LaSc3Se6 (P21/m, #11)
functional: r²SCAN
ratio of bulk modulus to shear modulus: 2.07
compressional wave velocity: 4.64 km/s
transverse sound velocity: 2.52 km/s
mean acoustic wave velocity: 2.81 km/s
Debye temperature (Θ_D): 289 K
theoretical minimum κ_L: 0.64 W m-1 K-1

CrNb6Ru (I4/mmm, #139)
functional: r²SCAN
remark: metallic, and in good metals electrons carry most of the heat
ratio of bulk modulus to shear modulus: 2.84
compressional wave velocity: 5.79 km/s
transverse sound velocity: 2.84 km/s
mean acoustic wave velocity: 3.19 km/s
Debye temperature (Θ_D): 372 K
theoretical minimum κ_L: 0.98 W m-1 K-1

As2Ga5PS3 (Pmm2, #25)
functional: r²SCAN
ratio of bulk modulus to shear modulus: 1.66
compressional wave velocity: 4.76 km/s
transverse sound velocity: 2.75 km/s
mean acoustic wave velocity: 3.05 km/s
Debye temperature (Θ_D): 323 K
theoretical minimum κ_L: 0.72 W m-1 K-1

Ca3LaO12Ti4 (Pm, #6)
functional: r2SCAN+U
remark: metallic, and in good metals electrons carry most of the heat
ratio of bulk modulus to shear modulus: 1.93
compressional wave velocity: 8.27 km/s
transverse sound velocity: 4.58 km/s
mean acoustic wave velocity: 5.10 km/s
Debye temperature (Θ_D): 672 K
theoretical minimum κ_L: 1.9 W m-1 K-1

Tb3MnB7 (Cmcm)
functional: r²SCAN
remark: metallic, and in good metals electrons carry most of the heat
ratio of bulk modulus to shear modulus: 1.13
compressional wave velocity: 6.71 km/s
transverse sound velocity: 4.28 km/s
mean acoustic wave velocity: 4.70 km/s
Debye temperature (Θ_D): 619 K
theoretical minimum κ_L: 1.7 W m-1 K-1

O8SbSrV2 (C2/m, #12)
functional: r2SCAN+U
remark: metallic, and in good metals electrons carry most of the heat
ratio of bulk modulus to shear modulus: 1.62
compressional wave velocity: 4.87 km/s
transverse sound velocity: 2.84 km/s
mean acoustic wave velocity: 3.15 km/s
Debye temperature (Θ_D): 380 K
theoretical minimum κ_L: 0.97 W m-1 K-1

Ga16Pt7Zr6 (Fm-3m, #225)
functional: r²SCAN
remark: metallic, and in good metals electrons carry most of the heat
ratio of bulk modulus to shear modulus: 2.54
compressional wave velocity: 4.44 km/s
transverse sound velocity: 2.26 km/s
mean acoustic wave velocity: 2.53 km/s
Debye temperature (Θ_D): 296 K
theoretical minimum κ_L: 0.77 W m-1 K-1

ordered Ga0.2Al0.8 (R-3m, #166)
functional: r²SCAN
remark: metallic, and in good metals electrons carry most of the heat
ratio of bulk modulus to shear modulus: 3.24
compressional wave velocity: 5.72 km/s
transverse sound velocity: 2.68 km/s
mean acoustic wave velocity: 3.01 km/s
Debye temperature (Θ_D): 355 K
theoretical minimum κ_L: 0.96 W m-1 K-1

Al3Nb12Ta (Pmmm, #47)
functional: r²SCAN
remark: metallic, and in good metals electrons carry most of the heat
ratio of bulk modulus to shear modulus: 2.88
compressional wave velocity: 5.54 km/s
transverse sound velocity: 2.70 km/s
mean acoustic wave velocity: 3.03 km/s
Debye temperature (Θ_D): 347 K
theoretical minimum κ_L: 0.90 W m-1 K-1

CrFeNb (Amm2, #38)
functional: r²SCAN
remark: metallic, and in good metals electrons carry most of the heat
ratio of bulk modulus to shear modulus: 2.38
compressional wave velocity: 5.85 km/s
transverse sound velocity: 3.04 km/s
mean acoustic wave velocity: 3.40 km/s
Debye temperature (Θ_D): 423 K
theoretical minimum κ_L: 1.2 W m-1 K-1

BaGaPt (P213, #198)
functional: r²SCAN
remark: metallic, and in good metals electrons carry most of the heat
ratio of bulk modulus to shear modulus: 4.69
compressional wave velocity: 3.01 km/s
transverse sound velocity: 1.23 km/s
mean acoustic wave velocity: 1.39 km/s
Debye temperature (Θ_D): 138 K
theoretical minimum κ_L: 0.34 W m-1 K-1

rock-salt RbI (Fm-3m)
functional: r2SCAN+rVV10
ratio of bulk modulus to shear modulus: 2.13
compressional wave velocity: 2.38 km/s
transverse sound velocity: 1.28 km/s
mean acoustic wave velocity: 1.43 km/s
Debye temperature (Θ_D): 117 K
theoretical minimum κ_L: 0.21 W m-1 K-1
measured: longitudinal speed of sound 2.245 km/s (298 K), transverse speed of sound 1.179 km/s (NaCl structure, polycrystal, derived from elastic constants and density, VRH average), Debye temperature 115 K (calorimetric, fit at T near theta/2)

Co3RhTe8 (C2/m)
functional: r2SCAN+rVV10
remark: metallic, and in good metals electrons carry most of the heat
ratio of bulk modulus to shear modulus: 2.21
compressional wave velocity: 3.34 km/s
transverse sound velocity: 1.78 km/s
mean acoustic wave velocity: 1.98 km/s
Debye temperature (Θ_D): 208 K
theoretical minimum κ_L: 0.48 W m-1 K-1

LaMg5Y2 (I4/mmm, #139)
functional: r²SCAN
remark: metallic, and in good metals electrons carry most of the heat
ratio of bulk modulus to shear modulus: 1.55
compressional wave velocity: 4.72 km/s
transverse sound velocity: 2.78 km/s
mean acoustic wave velocity: 3.08 km/s
Debye temperature (Θ_D): 305 K
theoretical minimum κ_L: 0.63 W m-1 K-1

NiO2 (P63mc, #186)
functional: r2SCAN+U+rVV10
ratio of bulk modulus to shear modulus: 1.60
compressional wave velocity: 5.50 km/s
transverse sound velocity: 3.21 km/s
mean acoustic wave velocity: 3.56 km/s
Debye temperature (Θ_D): 499 K
theoretical minimum κ_L: 1.5 W m-1 K-1

AgCr4GaS8 (F-43m, #216)
functional: r²SCAN
ratio of bulk modulus to shear modulus: 2.42
compressional wave velocity: 5.83 km/s
transverse sound velocity: 3.01 km/s
mean acoustic wave velocity: 3.37 km/s
Debye temperature (Θ_D): 380 K
theoretical minimum κ_L: 0.95 W m-1 K-1

MnScInF6 (P312)
functional: r2SCAN+U
ratio of bulk modulus to shear modulus: 3.15
compressional wave velocity: 3.66 km/s
transverse sound velocity: 1.73 km/s
mean acoustic wave velocity: 1.94 km/s
Debye temperature (Θ_D): 223 K
theoretical minimum κ_L: 0.59 W m-1 K-1

LiAu3Sn4 (P63mc)
functional: r²SCAN
remark: metallic, and in good metals electrons carry most of the heat
ratio of bulk modulus to shear modulus: 3.15
compressional wave velocity: 3.25 km/s
transverse sound velocity: 1.54 km/s
mean acoustic wave velocity: 1.73 km/s
Debye temperature (Θ_D): 181 K
theoretical minimum κ_L: 0.44 W m-1 K-1

BaRhSn (P213)
functional: r²SCAN
remark: metallic, and in good metals electrons carry most of the heat
ratio of bulk modulus to shear modulus: 5.87
compressional wave velocity: 3.04 km/s
transverse sound velocity: 1.13 km/s
mean acoustic wave velocity: 1.29 km/s
Debye temperature (Θ_D): 123 K
theoretical minimum κ_L: 0.31 W m-1 K-1

Ag2AlMgSe4 (I-4, #82)
functional: r2SCAN+rVV10
remark: metallic, and in good metals electrons carry most of the heat
ratio of bulk modulus to shear modulus: 5.92
compressional wave velocity: 3.78 km/s
transverse sound velocity: 1.40 km/s
mean acoustic wave velocity: 1.59 km/s
Debye temperature (Θ_D): 162 K
theoretical minimum κ_L: 0.43 W m-1 K-1

AsGeY2 (Cmcm, #63)
functional: r²SCAN
remark: metallic, and in good metals electrons carry most of the heat
ratio of bulk modulus to shear modulus: 1.57
compressional wave velocity: 5.15 km/s
transverse sound velocity: 3.03 km/s
mean acoustic wave velocity: 3.35 km/s
Debye temperature (Θ_D): 347 K
theoretical minimum κ_L: 0.75 W m-1 K-1

Co2PPd (Cmcm, #63)
functional: r²SCAN
remark: metallic, and in good metals electrons carry most of the heat
ratio of bulk modulus to shear modulus: 2.59
compressional wave velocity: 5.75 km/s
transverse sound velocity: 2.90 km/s
mean acoustic wave velocity: 3.25 km/s
Debye temperature (Θ_D): 425 K
theoretical minimum κ_L: 1.2 W m-1 K-1

Ca4In2O (I41/amd, #141)
functional: r²SCAN
remark: metallic, and in good metals electrons carry most of the heat
ratio of bulk modulus to shear modulus: 1.28
compressional wave velocity: 4.97 km/s
transverse sound velocity: 3.07 km/s
mean acoustic wave velocity: 3.39 km/s
Debye temperature (Θ_D): 351 K
theoretical minimum κ_L: 0.75 W m-1 K-1

ilmenite-type CaO3Sn
functional: r²SCAN
ratio of bulk modulus to shear modulus: 2.24
compressional wave velocity: 6.54 km/s
transverse sound velocity: 3.46 km/s
mean acoustic wave velocity: 3.87 km/s
Debye temperature (Θ_D): 485 K
theoretical minimum κ_L: 1.3 W m-1 K-1
measured: CaO3Sn (orthorhombic, Pnma): longitudinal speed of sound 6.97 km/s (polycrystal); CaO3Sn (perovskite structure, Pnma): transverse speed of sound 3.87 km/s (polycrystal)